Simulation summary

MgAs4 in P41212 by r²SCAN -> D_calc 4.58 g/cm3, crystal binding energy relative to isolated atoms 2.94 eV per atom; vs experiment: density = 4.62 g/cm³
ScCoSn in Pnma by r²SCAN -> magnetisation μ0M 0.00 T, absolute DOS spin polarization at EF 0.0 %, energetic preference for ferromagnetism over the lowest-lying alternative ordering -64 meV per magnetic atom
BaSrAgRuO5 in Pmmm by r²SCAN -> D_calc 6.43 g/cm3, energy above the convex hull of competing phases 87 meV per atom, crystal binding energy relative to isolated atoms 4.89 eV per atom
KYBe₂F₈ in R32 by HSE06 -> calculated bandgap 8.89 eV
EuAg2Si2 in I4/mmm by r²SCAN -> average volume per atom 19.4 Å³/atom; vs experiment: volume = 19.37 Å³/atom (diffraction)
KBS2O8 in C2 by HSE06 -> calculated bandgap 7.88 eV
CoGaS₃ in Cmc2₁ by r²SCAN+rVV10 -> maximum local magnetic moment 2.10 μ_B, magnetisation μ0M 0.00 T, energetic preference for ferromagnetism over the lowest-lying alternative ordering -292 meV per magnetic atom
HfZr₂Al in P4/mmm by r²SCAN -> formation energy per atom -0.28 eV per atom
strontium monoiodide in Ibam by r²SCAN+rVV10 -> calculated bandgap 0.00 eV
EuMgPBr in P63mc by r²SCAN+rVV10 (remark: the magnetic order is undecided) -> net magnetization 1.75 Bohr magnetons per atom
V₄O₇F in Cm by r²SCAN+U -> D_calc 4.50 g/cm3, energy above the convex hull of competing phases 7 meV per atom
Pa₄U in C2/m by r²SCAN -> formation energy per atom 0.06 eV per atom
Eu₂BN₂Br in Pnnm by r²SCAN -> average volume per atom 20.7 Å³/atom
WMoF₆ in P2/c by r²SCAN+U -> maximum local magnetic moment 1.75 μ_B, magnetisation μ0M 0.00 T, energetic preference for ferromagnetism over the lowest-lying alternative ordering -12.1 meV per magnetic atom
CoMnO₄ in I4₁md by a study of an altermagnet's splitting in HSE06 (with r²SCAN+U's k-mesh correction) (remark: from a coarse k-mesh) -> mean AM spin splitting at the HSE06 level 0.054 eV
RbNaIn₂O₄ in P2/m by HSE06 -> calculated smallest valence-to-conduction band separation at the same k-point 3.41 eV
TiVO₄ in P2/c by r²SCAN+U -> net magnetization 0.17 Bohr magnetons per atom
chromium(VI) oxide in P1̄ by HSE06 -> calculated bandgap 2.16 eV; vs experiment: CrO3 (phase not stated): optical gap = 2.0 eV (crystalline phase)
PbBi₂O₄Br₂ in Ccce, start: r²SCAN by GW (G0W0 from r²SCAN) -> calculated bandgap 1.94 eV
Na₂Ba₂ZrO₅ in P4/mmm by r²SCAN -> D_calc 5.01 g/cm3, energy above the convex hull of competing phases 113 meV per atom, crystal binding energy relative to isolated atoms 5.29 eV per atom
aluminium antimonide by HSEsol -> average volume per atom 28.8 Å³/atom; vs experiment: volume = 28.86 Å³/atom (diffraction)
KCaCo4As4 in P4/mmm by r²SCAN -> bulk modulus B 54 GPa
Rb2MnCl4 in I4/mmm by r²SCAN -> D_calc 2.96 g/cm3, energy above the convex hull of competing phases -5 meV per atom, crystal binding energy relative to isolated atoms 3.44 eV per atom; vs experiment: density = 2.97 g/cm³ (K2NiF4 type, immersion)
DyPt₂Ga in P6₃/mmc by GGA-PBE (remark: 4f moments left out) -> net magnetization 0.00 Bohr magnetons per atom
BiCuSe₂ in P3m1 by r²SCAN+rVV10 -> net magnetization 0.00 Bohr magnetons per atom
Mn₄FeRu in Cmmm by r²SCAN -> D_calc 7.76 g/cm3, energy above the convex hull of competing phases 58 meV per atom, crystal binding energy relative to isolated atoms 4.02 eV per atom, total density of states (TDOS) at EF 0.49 per eV per atom
Sc₂Fe₃Be in P6₃/mmc by r²SCAN -> average volume per atom 14.1 Å³/atom
Ir₂SbAsTe₂ in P2₁ by r²SCAN+rVV10 -> D_calc 11.05 g/cm3, energy above the convex hull of competing phases 28 meV per atom, crystal binding energy relative to isolated atoms 4.81 eV per atom
Al₂Se₂S in Imm2 by HSE06 -> calculated smallest valence-to-conduction band separation at the same k-point 3.18 eV
CrMn2C2 in Pnma by GGA-PBE -> formation energy per atom -0.05 eV per atom
Cs₂PdBrF₃ in Amm2 by r²SCAN+rVV10 -> formation energy per atom -2.16 eV per atom
Ba₂TiSnO₆ in Fm3̄m by DD-RSH-CAM with spin-orbit coupling -> calculated bandgap 5.67 eV